First-principles data

When FeSi-type GeRu ([111] axis strained uniaxially by -1%) is calculated with HSE12s, the theoretical direct gap Eg,dir is 0.719 eV, the strain-induced change in total energy is 1.631 meV atom⁻¹ and the applied uniaxial stress (σ > 0 for tension) is -3.662 GPa. When unstrained GeRu (B20 cubic, P213) is measured, the band gap is 0.15 eV (ceramic, electrical resistivity).